When Sc₂ZnAl₃ in R3̄m, No. 166 (biaxially strained by +0.75% in the (0001) plane) is calculated with r²SCAN, the lowest zone-center optical phonon frequency (negative if imaginary) is 122.2 cm⁻¹. When VAu3 in P4/mmm is calculated with mBEEF (remark: not the ground state; doubtful), the volume per atom is 16 Å^3/atom. When NbRh2Hg in I4/mmm (+2% biaxial strain in the (001) plane) is calculated with r²SCAN, the DOS near E_F (about ±0.2 eV) is 0.402 states/eV per atom, the Fermi-surface average of v_F is 5.408 10⁵ m/s, the E_strained − E_unstrained is 8.193 meV atom⁻¹ and the mean biaxial stress (tension positive) is 3.879 GPa. We ran rVV10 on HfTi₄S₁₀ in C2/m, No. 12 (biaxially strained by -1.6% in the (001) plane) (remark: without LO-TO splitting) and found that its highest optical phonon frequency at Γ is 356 cm⁻¹. We ran GGA-PBEsol on Pd5Cd in Cmmm and found that its volume per atom is 15 Å^3/atom. We ran r²SCAN on In₆WO₁₂ in R3̄, No. 148 (biaxially strained by +1.5% in the (0001) plane) and found that its volume per atom is 13 Å^3/atom. Measurements on unstrained In6WO12 (R-3) find a volume of 12.19 Å³/atom (diffraction). When Al3NPAs in P3m1 is calculated with MACE-MPA-0 (machine-learned potential) (remark: without LO-TO splitting), the highest optical phonon frequency at Γ is 656 cm⁻¹. When Pt₂Cu₅Ni in I4/mmm, No. 139 (biaxially strained by -2% in the (100) plane) is calculated with GGA-PBEsol, the E_strained − E_unstrained is 9.957 meV atom⁻¹ and the mean biaxial stress (tension positive) is -6.590 GPa.